crystal  space group  case  theory  bulk modulus [GPa]  experiment
lanthanum metaborate  R3  -  DFT (r2SCAN)  173  -
Na4SnS4  P-421c  -  r2SCAN+rVV10  29  -
VAlB  Cmcm  -  DFT (PBE)  173  -
Ir3AgZn4  Im-3m  -  DFT (r2SCAN)  203  -
K2Ti5O8N2  Cm  -  r2SCAN+rVV10  90  -
K2LaTa2O7  I4/mmm  -  DFT (r2SCAN)  107  -
V2Be3Si  R-3m  -  DFT (r2SCAN)  186  -
Ca2LaCu6  P6/mmm  -  DFT (r2SCAN)  61  -
Zr3Cu4Ge4  Immm  -  DFT (r2SCAN)  143  -
TlSnSbO6  P-42_1m  -  r2SCAN+rVV10  188  -
Rh3AlC  Pm-3m  -  DFT (r2SCAN)  246  -
BaAs2O6  P-31m  -  r2SCAN+rVV10  124  -
tantalum nitride  P-62m  -  DFT (PBE)  307  bulk modulus 288 GPa (powder, synchrotron X-ray diffraction in a diamond anvil cell)
TiNbBO  Cmcm  -  DFT (PBE)  236  -
LaCuSn  P63/mmc  -  DFT (r2SCAN)  71  -
cubic perovskite cesium copper trichloride  -  -  r2SCAN+rVV10  47  CsCuCl3 (distorted hexagonal perovskite, P6522): bulk modulus 17 GPa (300 K, synchrotron powder XRD in diamond anvil cell)
Ce2PtIn8  P4/mmm  -  DFT (PBE)  61  -
Gd2Ag2Cd  P4/mbm  -  DFT (r2SCAN)  66  -
Li2SiTeO6  P-31c  -  r2SCAN+rVV10  114  -
MnPdCuIn  F-43m  -  DFT (r2SCAN)  124  -
KRh2Zn2B  P4/mmm  -  DFT (r2SCAN)  77  -
KRh2P2  I4/mmm  -  DFT (r2SCAN)  61  -
Sb2O3  C2/m  -  r2SCAN+rVV10  29  Sb2O3 (Pccn): bulk modulus 27 GPa (powder, high-pressure X-ray diffraction)
TlLuSb2O8  Imm2  -  r2SCAN+rVV10  177  -
GdRu2CP  Cmcm  -  DFT (r2SCAN)  201  -
TlCo2SbO6  C2/m  -  r2SCAN+rVV10  77  -
hexagonal niobium diboride  -  -  DFT (r2SCAN)  297  -
HfAu2  I4/mmm  no spin  DFT (r2SCAN)  170  -
calcium gallate  Fd-3m  -  r2SCAN+rVV10  169  -
Be2I3Br  P222_1  -  r2SCAN+rVV10  17  -
GdBeGa  P-6m2  -  DFT (r2SCAN)  78  -
NaTlBaO3  C2/c  -  r2SCAN+rVV10  81  -